Computed values

| Compound | Space group | experiment | Functional | Result |
|---|---|---|---|---|
| Fe5CoGa2 | No. 55 | - | r²SCAN | μ_Co 1.78 μ_B; μ_Ga -0.15 μ_B |
| Sr2BiInO6 | P21/c | - | HSE | theoretical E_gap 2.20 eV |
| Tl2Np2TiSe6 | C2/m | - | r2SCAN+rVV10 | formation energy -1.30 eV per atom |
| K5AmMo4O16 | P2/m | - | r²SCAN | μ_Am 5.40 μ_B |
| Gd2GeAt2 | No. 164 | - | r2SCAN+rVV10 shifted to the HSE06 gap | static index of refraction (electronic only) 3.43; ε_inf 11.7; optical constant n at 589 nm 2.63; optical birefringence (λ → ∞) 0.741; 589 nm birefringence 1.308; photon energy hν at the 1 per micron onset of direct absorption 0.90 eV |
| Ni5Pt3 | No. 123 | - | r²SCAN | volume 12.5 Å³/atom |
| Mn2NbSe6 | No. 12 | - | r2SCAN+rVV10 | shear modulus of elasticity 20.9 GPa; E-modulus 52.2 GPa; negative ratio of transverse to axial strain 0.25; crystal density 5.72 g/cm³; bulk modulus of elasticity 30.5 GPa; A_U 2.3 |
| CsHg(NO3)Cl2 | No. 194 | band gap 3.1 eV | HSE | theoretical E_gap 4.84 eV |
| Pd2RhSi | No. 69 | - | r²SCAN | plasma frequency ω_p 3.72 eV; rms electron group velocity at E_F 3.59 ×10⁵ m/s; ρλ 13.8 ×10⁻¹⁶ Ω m²; plasma frequency along the direction where it is lowest 3.55 eV; largest intraband plasma frequency 3.84 eV; ρ_0λ along the best axis 12.3 ×10⁻¹⁶ Ω m² |
| InBr2F | No. 12 | - | r2SCAN+rVV10 | m_h* at 4° from [101] 1.2 m_0; effective mass of holes in the b direction 5.1 m_0; m_h* at 5° from [10−1] 8.5 m_0 |
| MgZr4Au5 | No. 123 | - | r²SCAN | ratio of absorption cross-section to particle volume for a small sphere suspended in water at wavelengths of 400 to 700 nm 25 μm²/μm³; ratio of absorption cross-section to particle volume for a small sphere suspended in water at wavelengths of 700 to 1350 nm 5.0 μm²/μm³ |
| Ba3MgZn7 | Cmcm | - | r²SCAN | Ba 5p electron count per atom (filled states) 6.0; band center ε_5p − E_F of occupied Ba states -14.04 eV; Zn 3d electron count per atom (filled states) 10; band center ε_3d − E_F of occupied Zn states -7.41 eV |